HSE06+D3(BJ) predicts that C9H5N (P-1) (+1.5% biaxial strain in the (001) plane) has a calculated VBM–CBM gap of 3.86 eV.
rev-vdW-DF2 predicts that Au2TeBr6 (R-3) has a calculated VBM–CBM gap of 1.23 eV.
vdW-DF-cx predicts that SnNb2O6 (C2/c) has a calculated VBM–CBM gap of 1.73 eV. In experiments on it, the band gap is 2.4 eV.
WC gives Hg6S5Te (R3) a calculated VBM–CBM gap of 0.00 eV.
DSH predicts that C2H8N4O3 (P21/c) (pressure: 0.5 GPa) has a calculated VBM–CBM gap of 9.36 eV.
hybrid DFT (HSE06) predicts that CaPb2Se3 (I4/mmm) (in the unit cell of CaPb2S3) has a calculated VBM–CBM gap of 1.13 eV.
hybrid DFT (HSE06) predicts that InGa2Al2P5 (C2221) has a calculated VBM–CBM gap of 2.25 eV.
HSE03 gives CrMn2I6 (C2/m) a calculated VBM–CBM gap of 1.69 eV.
hybrid DFT (HSE06) predicts that CdSn4S2Te3 (I4/mmm) (in the unit cell of PbSn4S2Te3) has a calculated VBM–CBM gap of 0.00 eV.
mTASK predicts that Sn3Ge2Pb7 (P3m1) has a calculated VBM–CBM gap of 0.00 eV.
HSEsol gives NbRu5Al4 (P4/mmm) a calculated VBM–CBM gap of 0.00 eV.
revPBE0 predicts that PtSSe (P63mc) (in the unit cell of HfSSe) has a calculated VBM–CBM gap of 2.22 eV.
rev-vdW-DF2 predicts that Ti3CrSe8 (P-3m1) has a calculated VBM–CBM gap of 0.00 eV.
r2SCAN+rVV10 gives NaAu5Zn (I-4m2) (in the unit cell of SrAu5Zn) a calculated VBM–CBM gap of 0.00 eV.
optPBE-vdW gives InGeP (P63mc) a calculated VBM–CBM gap of 0.00 eV.
hybrid DFT (HSE06) predicts that Ag3AsSe4 (P-43m) has a calculated VBM–CBM gap of 0.00 eV.
r2SCAN+D3(BJ) gives C6H9N3S2 (P21) (pressure: 1 GPa) a calculated VBM–CBM gap of 2.26 eV.
DD-PBE0 gives AlN (F-43m) (at 3 GPa) a calculated VBM–CBM gap of 5.04 eV. Measurements on AlN (zinc blende, F-43m) at ambient pressure find a band gap of 5.34 eV (indirect).
hybrid DFT (HSE06) gives KBa2O6I (R-3) a calculated VBM–CBM gap of 4.90 eV.
HISS gives C8H7NTe2 (P21) a calculated VBM–CBM gap of 1.28 eV.
DD-PBE0 predicts that SnSi3O6 (R3) has a calculated VBM–CBM gap of 3.00 eV.
DFT-PBEsol gives Ti3NbC2N2 (R-3m) (at 6 GPa) a calculated VBM–CBM gap of 0.00 eV.
MS0 gives ZrVMoGa4 (I-4m2) a calculated VBM–CBM gap of 0.00 eV.
hybrid DFT (HSE06) gives Mg2AgO6I (R3) (R3 order with 100% unlike pairs) a calculated VBM–CBM gap of 2.35 eV.